Calculated properties

crystal	space group	case	functional	remark	magnetization M [Bohr magnetons per atom]	measured
Pb2MnTeO6	#225	on the lattice of Ba2MnTeO6	DFT (PBEsol)	-	0.50	-
Ni8Sn	I4/mmm	-3% biaxial strain in the (001) plane	DFT (PBEsol)	-	0.24	-
L21 MnCo2Al	-	-0.8% biaxial strain in the (001) plane	r²SCAN+rVV10	-	1.03	unstrained MnCo2Al (Fm-3m): saturation moment per atom 1.002 μB (polycrystal, 4.2 K, magnetisation at 70 kOe)
Ti3Zn2Cd	#65	-	SOGGA	-	0.22	-
Mg3Sc4Ir	#123	-	r2SCAN meta-GGA	doubtful	0.05	-
ilmenite-type MnNiO3	#148	-	r2SCAN meta-GGA	-	0.20	saturation moment per atom 0.152 μB (0 K)
Cu2NiSiO4	#10	+1.6% uniaxial strain along [001], other dimensions held	HSE06 hybrid DFT	-	0.25	-
B2 NiMn	Pm-3m	+1.5% uniaxial strain along [001]	BLYP	-	2.19	-
Cs3CuF6	P-1	at 6 GPa	LDA+U	-	0.20	-
VSeTe	#156	-	HSE06 hybrid DFT	-	0.51	-
Cs2KMoBr6	#225	-	HSEsol	-	0.30	-
Fe2Co3Ni	P4mm	-	HSE06 hybrid DFT	-	2.04	-
PrIrPt	#74	-3% uniaxial strain along [100]	vdW-DF-cx+U+SOC	-	0.67	-
NiPt5Co2	#139	-	LDA (VWN)	-	0.77	-
V2TiWS8	#25	-	DFT (PBEsol)	-	0.11	-
MoVTe4	P-6m2	-	PBEsol+SOC	-	0.15	-
MnFePt4Ni4	#10	-	r²SCAN+rVV10	not the ground state	1.06	-
1T-VTe2	-	-4.5% biaxial strain in the (0001) plane	rVV10	-	0.28	-
LaMoO4	C2/c	-	PBEsol+U	-	0.17	-
CaVZnF6	P312	+2.4% biaxial strain in the (0001) plane	LDA+U	-	0.33	-
Nb2FeMn	#225	-	r2SCAN meta-GGA	-	0.31	-
TiAs	#187	-1% biaxial strain in the (0001) plane	r2SCAN meta-GGA	-	0.45	-
B2 FeAl	-	-	AM05	-	0.36	-
CoMn8	#139	on the lattice of CoNi8	vdW-DF2	-	0.37	-
Sc6Co3RuNi2	#107	-	PBEsol+SOC	-	0.07	-
AgMnInS3	P1	+1% biaxial strain in the (001) plane	Hartree-Fock	-	0.00	-
RuMnTe4	#10	-	rVV10	-	0.48	-
L12 MnNi3	Pm-3m	-2% uniaxial strain along [110]	rVV10+SOC	-	1.16	unstrained MnNi3 (Cu3Au type, Pm-3m): saturation moment per atom 1.1 μB (0 K, ordered state)
ZrTi2Co6Sn3	#71	-	DFT (PBEsol)	-	0.50	-
PbMnBr2I2	#12	on the lattice of PbCdBr2I2	DD-PBE0	-	0.83	-
LiOsF6	R-3	-	HSE06 hybrid DFT	-	0.38	-
LaAuMn2	R3m	-	revTPSS	not the ground state	1.89	-